GeBiSbTe4 (R3m) was studied in rev-vdW-DF2, where its lattice constant a equals 4.316 Å, its lattice constant c equals 41.53 Å, its density equals 6.795 g/cm³, its mean distance to the nearest neighbour equals 3.011 Å and its mean spacing of the layers equals 13.84 Å.

Within PBE+D3(BJ), SiS2 (silicon disulfide) (P2_1/c) is found to have a lattice constant a of 6.162 Å, a lattice constant b of 7.711 Å, a lattice constant c of 5.825 Å, a density of 2.281 g/cm³, a mean distance to the nearest neighbour of 2.138 Å and a β of the conventional cell of 104.0 °. When SiS2 (orthorhombic, Ibam) is measured, the density is 2.02 g/cm³.

Mg substituting for Zn in CuZn (R-3m) (1 in 16) was studied in PBEsol, where its lattice constant a equals 2.623 Å, its lattice constant c equals 12.51 Å, its mean distance from the doped site to its 12 nearest neighbours equals 2.637 Å and its change in volume per atom equals 0.994 %.

Within PBE, InGa3P4 (R3m) is found to have a lattice constant a of 3.971 Å and a lattice constant c of 39.02 Å.

A substitutional N impurity at the O site (site 2 of 3) in GeSi2O6 (C2) (4.17% N) was studied in PBEsol, where its lattice constant a equals 8.700 Å, its lattice constant b equals 4.912 Å, its lattice constant c equals 5.505 Å, its mean distance from the doped site to its 2 nearest neighbours equals 1.770 Å and its change in volume per atom equals 0.238 %.

Within PBE+D3(BJ), a substitutional Br impurity at the Te site in Ga4TeSeS2 (P3m1) (1 in 4) is found to have a lattice constant a of 3.770 Å, a lattice constant c of 15.76 Å, a mean distance from the doped site to its 3 nearest neighbours of 2.624 Å and a change in volume per atom of -0.518 %.

Within PBE, a substitutional Cu impurity at the Pt site (next to 4 Mn, 6 Ni and 2 Pt) in MnFePtNi5 (Pmm2) (1 in 4) is found to have a lattice constant a of 3.625 Å, a lattice constant b of 7.229 Å, a lattice constant c of 7.227 Å, a mean distance from the doped site to its 12 nearest neighbours of 2.605 Å and a change in volume per atom of -1.057 %.

Within PBE+D3(BJ), HfTi2ZrS8 (P2/m) is found to have a lattice constant a of 6.055 Å, a lattice constant b of 3.499 Å, a lattice constant c of 11.27 Å and a β of the conventional cell of 90.18 °.

cubic aluminum arsenide was studied in PBE, where its lattice constant a equals 5.732 Å, its density equals 3.593 g/cm³, its mean distance to the nearest neighbour equals 2.482 Å and its shortest distance between two atoms equals 2.482 Å. Experimentally, AlAs (F-43m) has a = 5.66 Å (cubic, single crystal, 300 K) and a density of 3.76 g/cm³ (cubic, 300 K).

Nb2AsP (Imm2) (under -0.75% of biaxial strain in the (001) plane ({001} on the underlying tetragonal axes)) was studied in PBEsol, where its lattice constant a equals 3.329 Å, its lattice constant b equals 3.377 Å and its lattice constant c equals 11.53 Å.

Within PBE, AgCuAl2 (R3m) is found to have a lattice constant a of 2.886 Å and a lattice constant c of 25.94 Å.

Within r2SCAN, Au substituting for Cu in AgCuSn (I4/mmm) (10% Au) is found to have a lattice constant a of 4.197 Å, a lattice constant c of 12.72 Å, a mean distance from the doped site to its 12 nearest neighbours of 2.864 Å and a change in volume per atom of 1.396 %.

A substitutional Si impurity at the Al site in CdInAlO4 (R3m) (1 in 4) was studied in PBE, where its lattice constant a equals 3.350 Å, its lattice constant c equals 27.30 Å, its mean distance from the doped site to its 5 nearest neighbours equals 1.782 Å and its change in volume per atom equals 0.049 %.

A substitutional O impurity at the N site (next to 3 Sn and 1 Zr) in Zr3Sn3N8 (R-3m) (1 in 16) was studied in PBE, where its lattice constant a equals 6.477 Å, its lattice constant c equals 16.04 Å, its mean distance from the doped site to its 4 nearest neighbours equals 2.258 Å and its change in volume per atom equals 0.806 %.

TiNiSi2 (P4/mmm) was studied in LDA, where its lattice constant a equals 3.749 Å and its lattice constant c equals 3.466 Å.

HfPtSi (Pnma) was studied in PBEsol, where its lattice constant a equals 6.525 Å, its lattice constant b equals 3.865 Å and its lattice constant c equals 7.493 Å. When it is measured, a = 6.55, b = 3.881, c = 7.505 Å (quoted from experiment, on the paper's own axes).

AuIn (P4/mmm) was studied in PBEsol, where its lattice constant a equals 3.691 Å, its lattice constant c equals 2.922 Å, its density equals 13.01 g/cm³, its mean distance to the nearest neighbour equals 2.922 Å and its shortest distance between two atoms equals 2.922 Å.

A substitutional C impurity at the P site (next to 6 Mn and 3 Ni) in MnNiP (P-62m) (1 in 9) was studied in PBEsol, where its lattice constant a equals 5.722 Å, its lattice constant c equals 3.417 Å, its mean distance from the doped site to its 9 nearest neighbours equals 2.314 Å and its change in volume per atom equals -1.592 %.

Within PBEsol, ordered AlAs0.8Sb0.2 (R3m) is found to have a lattice constant a of 4.087 Å and a lattice constant c of 50.08 Å.

S substituting for N (site 2 of 4) in α-Si3N4 (P31c) (1 in 16) was studied in PBE, where its lattice constant a equals 8.035 Å, its lattice constant c equals 5.651 Å, its mean distance from the doped site to its 3 nearest neighbours equals 2.095 Å and its change in volume per atom equals 4.692 %.

ordered Zr0.5Ti0.5N (R-3m) was studied in PBEsol, where its lattice constant a equals 3.109 Å, its lattice constant c equals 15.15 Å, its density equals 6.563 g/cm³, its mean distance to the nearest neighbour equals 2.171 Å and its shortest distance between two atoms equals 2.146 Å.

Within PBE, GaTaC2 (R3m) is found to have a lattice constant a of 3.441 Å and a lattice constant c of 16.24 Å.

Within r2SCAN, skutterudite rhodium triantimonide is found to have a lattice constant a of 9.312 Å. Experiment gives it a = 9.232 Å (CoAs3 type).

Within PBE, Ir3Al4 (C2/m) is found to have a lattice constant a of 12.04 Å, a lattice constant b of 4.124 Å, a lattice constant c of 5.061 Å, a density of 9.332 g/cm³, a mean distance to the nearest neighbour of 2.529 Å and a β of the conventional cell of 104.3 °.